Within HSE06, Pd20Te7 (R-3) is found to have a formation energy per atom of -0.50 eV per atom.

An Au dopant on an Ag site (Au(Ag)) in silver aluminate (P6_3/mmc) (1 in every 8 substituted) was studied in HSE06, where its calculated largest energy gap near the Fermi level equals 2.469 eV and its calculated E_LUMO − E_HOMO equals 2.469 eV. Experimentally, undoped AgAlO2 (Pna21) has a band gap of 2.8 eV (powder).